DFT results

Compound & Space group & Case & Method & Remark & Result & experiment \\
\hline
KLiGeCl6 & F-43m, No. 216 & - & DFT-PBEsol & - & atomic volume 24.0 Å³/atom & - \\
Al3AsSb2 & P-4m2 & - & DFT-PBEsol & - & single-crystal elastic constant C13 44.23 GPa; single-crystal elastic constant C33 86.73 GPa; single-crystal elastic constant C44 40.10 GPa; VRH Poisson's ratio 0.272; empirical Vickers hardness estimate 4.781 GPa; longitudinal wave speed cL in a polycrystal 4.964 km s⁻¹ & - \\
InGa3AlN5 & Imm2, No. 44 & - & r²SCAN+D4 & - & enthalpy of formation -0.75 eV per atom & - \\
Mg2ZnPb3Se3Te3 & P31m, No. 157 & - & DFT-PBEsol & - & mh* (harmonic average over directions) 0.465 m0; Hill-averaged shear modulus GH 14.29 GPa; Young's modulus E in the Hill approximation 38.25 GPa; VRH Poisson's ratio 0.338; longitudinal wave speed cL in a polycrystal 3.062 km s⁻¹ & - \\
CdO & Fm-3m & +1.6% biaxial strain in the (001) plane & DFT-HSE06 & - & lowest optical phonon frequency at Γ (imaginary shown as negative) 203.3 cm^-1 & - \\
MoW2B6 & R-3m & - & DFT-r2SCAN & - & enthalpy of formation -0.13 eV per atom & - \\
Nb6WPt & I4/mmm, No. 139 & - & DFT-HSE06 & - & incompressibility 217 GPa & - \\
Sn2Pb9Si & P3m1, No. 156 & - & DFT-PBEsol & - & volumetric mass density 7.716 g/cm3; mean NN distance 2.881 angstrom; unit-cell edge length a 4.769 angstrom; c-axis lattice parameter 23.28 angstrom; average Pb-site bond length (4 nearest neighbors) 2.936 angstrom & - \\
TaSi2C3 & I-4m2, No. 119 & - & SevenNet-l3i5 (machine-learned potential) & - & atomic volume 11.6 Å³/atom & - \\
ScCu2Ga3 & P6/mmm, No. 191 & - & PET-OMat-S (machine-learned potential) & - & lowest optical phonon frequency at Γ (imaginary shown as negative) -59.33 cm^-1 & - \\
TiW4 & R-3m, No. 166 & at the lattice parameters of TiTa4 & DFT-r2SCAN & - & mean NN distance 2.802 angstrom; average W-site bond length (8 nearest neighbors) 2.845 angstrom & - \\
SnGeSTe & R3m, No. 160 & (0001) plane strained biaxially by +1.6% & GW (G₀W₀@HSE06) & doubtful: the gap is so narrow that the bands may be crossed or inverted & calculated band gap Eg 0.09 eV & - \\
InGa2Sb3 & C222 & - & DFT-PBEsol & - & Hill-averaged shear modulus GH 26.31 GPa; Young's modulus E in the Hill approximation 66.73 GPa; VRH Poisson's ratio 0.268; empirical Vickers hardness estimate 3.972 GPa; longitudinal wave speed cL in a polycrystal 3.845 km s⁻¹; shear sound speed (polycrystalline) 2.163 km s⁻¹ & - \\
RbLiZnS2 & C2/c, No. 15 & +4.5% biaxial strain parallel to (100), zero out-of-plane strain & DFT-r2SCAN & - & total (electronic + ionic) dielectric constant 11.2 & - \\
IrNi2GaB & P4/mmm & - & DFT-r2SCAN & - & atomic volume 11.8 Å³/atom & - \\
GaAlBP3 & Imm2 & on the lattice of GaAlBAs3 & revM06 & - & calculated band gap Eg 3.12 eV & - \\
InGa4P5 & I-4m2, No. 119 & - & GW (G₀W₀@r²SCAN) & - & calculated direct gap Eg,dir 2.250 eV & - \\
W3Rh5 & Amm2 & at 1.5 GPa & DFT-r2SCAN & - & unit-cell edge length a 4.383 angstrom; b 5.457 angstrom; c-axis lattice parameter 9.551 angstrom; volumetric mass density 15.50 g/cm3; mean NN distance 2.692 angstrom; minimum first-shell distance around W 2.687 angstrom & - \\
Hf2PbSiO8 & Cmm2, No. 35 & - & DFT-PBEsol & - & atomic volume 11.6 Å³/atom & - \\
Y2ZnPd3 & R-3m, No. 166 & - & DFT-PBEsol & - & single-crystal elastic constant C33 219.0 GPa; single-crystal elastic constant C44 31.69 GPa; VRH Poisson's ratio 0.324; longitudinal wave speed cL in a polycrystal 4.652 km s⁻¹; shear sound speed (polycrystalline) 2.373 km s⁻¹; Debye temperature (elastic) 301.7 K & - \\
BaAgGe & P4/nmm & - & DFT-r2SCAN & - & electronic density of states near the Fermi level (within about 0.2 eV) 0.679 states/eV per atom; Drude ħω_p (rms average over x, y and z) 3.231 eV; intraband plasma frequency ωp (E ∥ ab) 3.902 eV; ħω_p,c 0.935 eV; orientationally averaged ρλ figure of merit 20.61 10⁻¹⁶ Ω m²; basal-plane resistivity scaling figure of merit (ρ0λ) 14.18 10⁻¹⁶ Ω m² & - \\
RuCu8 & I4/mmm, No. 139 & at the lattice parameters of RuNi8 & HLE17 & - & calculated band gap Eg 0.00 eV & - \\
YSc3In2N6 & P3m1, No. 156 & (10-10) plane strained biaxially by +1.5% & DFT-PBEsol & - & E(ε) − E(0) 6.748 meV per atom; mean in-plane normal stress in the tension-positive convention 5.784 GPa & - \\
3R-AgInO2 & - & uniaxial strain ε = -3% along [11-20] & DFT-HSE06 & - & calculated direct gap Eg,dir 2.492 eV; E(ε) − E(0) 6.401 meV per atom; applied uniaxial stress (σ > 0 for tension) -4.691 GPa & unstrained AgInO2 (3-layer polytype, R-3m): smallest direct gap = 3.0 eV (powder, diffuse reflectance) \\